ZnNiY$_2$O$_6$ [No. 148] by hybrid DFT (HSE06) → cell volume per atom 10.7 Å3/atom
LuAuO2 [R-3m] by TM → cell volume per atom 15.7 Å3/atom
C6Br4S4 [P21/c] by r2SCAN+D3(BJ) → cell volume per atom 21.8 Å3/atom
NiV$_5$ [No. 194] by MEAM (force field) → cell volume per atom 13.6 Å3/atom
AlNbF$_5$ [No. 71] by DFT (PBEsol) (remark: doubtful: a missing or small moment may come from starting with too little spin, or none) → cell volume per atom 13.0 Å3/atom
Zn$_4$Cd$_3$S$_3$Te$_4$ [No. 160] by DFT (r2SCAN) → cell volume per atom 27.2 Å3/atom
Mg$_3$P$_2$ [No. 12], -1.6% biaxial strain in the (001) plane by DFT (r2SCAN) → cell volume per atom 19.4 Å3/atom [lab value: unstrained Mg3P2 (Pn-3m): volume 20.75 Å³/atom (diffraction)]
C$_3$H$_6$N$_8$ [No. 2], at 3 GPa by r2SCAN+D3(BJ)-ATM → cell volume per atom 7.6 Å3/atom [lab value: C3H6N8 (P-1) at ambient pressure: volume 8.57 Å³/atom (150 K, diffraction)]
CoCsCl$_3$ [No. 194], +0.75% biaxial strain in the (0001) plane by MACE-MPA-0 (machine-learned potential) → cell volume per atom 28.7 Å3/atom [lab value: unstrained CoCsCl3 (P63/mmc): volume 27.09 Å³/atom (diffraction)]
Ga$_7$N$_3$P$_3$As [No. 44] by DFT (r2SCAN) → cell volume per atom 16.3 Å3/atom
Mg$_6$SeS$_2$Te$_3$ [No. 157] by MACE-MPA-0+D3(BJ) (machine-learned potential) → cell volume per atom 28.2 Å3/atom
Zr2Te [Cmcm], +3% biaxial strain in the (010) plane by hybrid DFT (HSE06) → cell volume per atom 22.9 Å3/atom
Cu$_4$Pt$_5$Rh [No. 123] by DFT (r2SCAN) → cell volume per atom 13.7 Å3/atom
Pt$_7$Ta$_6$ [No. 166] by hybrid DFT (HSE06) → cell volume per atom 16.5 Å3/atom
Hg$_2$Cu$_9$Ge [No. 123] by DFT (r2SCAN) → cell volume per atom 13.3 Å3/atom
Al$_5$Cu$_4$ [No. 2] by MACE-MPA-0 (machine-learned potential) → cell volume per atom 13.9 Å3/atom